DFT results

compound  space group  system  experiment  functional  cell volume per atom [Å³/atom]
tetragonal ZrOS  P4/nmm  -1% uniaxial strain along [110]  unstrained ZrOS (P213): volume = 15.40 Å³/atom (diffraction)  PET-OMAD-S (machine-learned potential)  13.3
GeInSbTe₄  I4̄m2, tetragonal  8 GPa  -  MACE-MPA-0 (machine-learned potential)  27.3
CsPt₂Se₃  R3̄m, rhombohedral  -  -  PET-OMat-S (machine-learned potential)  29.9
Al₈Fe₄Y  I4/mmm, tetragonal  -1.6% (001) biaxial strain  -  PET-OMat-S (machine-learned potential)  14.2
BiGe₂S₅Sb  Cm, monoclinic  -  -  GGA-PBEsol  23.1
Mo₂ReS₈W  Pmm2, orthorhombic  [001] axis strained uniaxially by -1.5%  -  PBE+D3(BJ)  17.0
C₃NbTaTi  P3m1, trigonal  +1.5% (101̄0) biaxial strain  -  MACE-MPA-0 (machine-learned potential)  11.1
HfN₇Ti₆  C2/m, monoclinic  [001] axis strained uniaxially by -0.8%  -  GGA-PBE  9.9
TaMo3CN  Cm  +0.75% biaxial strain in the (001) plane  -  r²SCAN  12.7
IrNiW₂  Pmm2, orthorhombic  -  -  MACE-MPA-0 (machine-learned potential)  14.3
I₆PbSnTl₂  P4/mmm, tetragonal  -  -  GGA-PBE  49.9
famatinite (Cu₃S₄Sb)  -  -  volume = 19.49 Å³/atom (diffraction)  r²SCAN  19.4
Pb3ZrTi2O9  Cmmm  at 4.5 GPa  -  GGA-PBEsol  12.5
NbO₄Sb  Cmmm, orthorhombic  12 GPa  NbO4Sb (Pna21) at ambient pressure: volume = 13.47 Å³/atom (diffraction)  LDA  12.1
LiNaS₂  P6₃/mmc, hexagonal  [11̄00] axis strained uniaxially by -0.8%  -  PET-OMAD-S (machine-learned potential)  19.0
Cl₈Hf₃Na₂  R3m, rhombohedral  +1.5% (112̄0) biaxial strain  -  GGA-PBEsol  22.9
AlInS₃  R32, rhombohedral  -  -  LDA  19.3
ZrSiS (zirconium silicon sulfide)  P4/nmm, tetragonal  -  volume = 16.95 Å³/atom (diffraction)  GGA-PBE  17.1
HfTiNbN3  P-3m1  P-3m1 order with 0% unlike pairs  -  PET-OMat-S (machine-learned potential)  10.8
Pt₃Si₈Ta₅  Pm, monoclinic  -  -  r²SCAN  15.1
orthorhombic perovskite SZO  Pnma, orthorhombic  +2.25% (001) biaxial strain  unstrained SrZrO3 (Pnma): volume = 13.79 Å³/atom (diffraction)  SevenNet-l3i5+D3(BJ) (machine-learned potential)  14.4
AuNi₂  Immm, orthorhombic  -  -  EAM (force field)  13.0
Al4TeSe2S  P3m1  -  -  PBE+D3  25.8
PbS₃Zr  Pnma, orthorhombic  -  volume = 23.63 Å³/atom (diffraction)  PET-OMat-S (machine-learned potential)  25.1